DFT results

* hafnium disulfide in Pbca, No. 61: r2SCAN (remark: without LO-TO splitting) top zone-centre optical mode 397 cm⁻¹ [measured: HfS2 (1T, P-3m1): highest zone-centre phonon 337.4 cm⁻¹ (single crystal, 300 K, Raman scattering)]
* Pt2Ge in P63/mmc, No. 194, on the lattice of Ni2Ge: HSE06 (remark: without LO-TO splitting) top zone-centre optical mode 370 cm⁻¹